Computed values

compound	space group	case	theory	remark	result	observed
Ge7SeTe6	R3	-2.4% biaxial strain in the (0001) plane	r²SCAN	-	computed smallest direct gap 0.738 eV	-
Ni₄TaTi	F4̄3m	-	PBEsol	doubtful: it includes the strain energy of another functional's geometry	formation energy -0.30 eV/atom	-
LiAuSb	P4/nmm	-3% biaxial strain in the (100) plane	r²SCAN	-	density of states within about 0.2 eV of the Fermi level 0.460 states/eV per atom; mean in-plane stress, positive in tension -2.642 GPa	-
rhombohedral elemental antimony	-	-	PET-MAD-S 1.6 (machine-learned potential)	-	volume 31.7 Å³/atom	volume = 30.20 Å³/atom (diffraction)